With r2SCAN, we obtain for WAl(101) in P4/nmm, No. 129 (film thickness 11.3 Å) a density of states within about 0.2 eV of the Fermi level of 0.395 states/eV per atom.
Calculations on LiNbO3-type ZnTiO3 in R3c with HSE06 yield a theoretical band gap of 4.60 eV. In the lab, ZnTiO3 (R-3) shows a band gap of 3.06 eV.
Calculations on Y2CuZnAs2O2 in P-4m2 with optB88-vdW yield a density of states within about 0.4 eV of the Fermi level of 0.213 states/eV per atom.
With HSE06, we obtain for Ca4O3F2(110) in C2/m, No. 12 (film thickness 12.6 Å) an ionization potential of 4.75 eV.
With LDA, we obtain for a (100) film of BeCN2 (about 9 Å thick (on the ordered crystal's own axes)) an electron affinity of 2.58 eV.
With HSE06, we obtain for the (11-20) surface of CdZnSe2 in R3m (4.1 Å film) an ionization potential of 6.41 eV.
With HSE06, we obtain for LaCoO3(001) in Pnma, No. 62 (film thickness 8.1 Å) (remark: doubtful) a theoretical band gap of 1.26 eV. In the lab, bulk LaCoO3 (R-3c) shows a band gap of 0.3 eV (at an unstated temperature, by optical conductivity).
Calculations on the (110) surface of LiBaGaP2 in C2/m (7.6 Å film) with r2SCAN+D3(BJ) yield a theoretical band gap of 1.15 eV.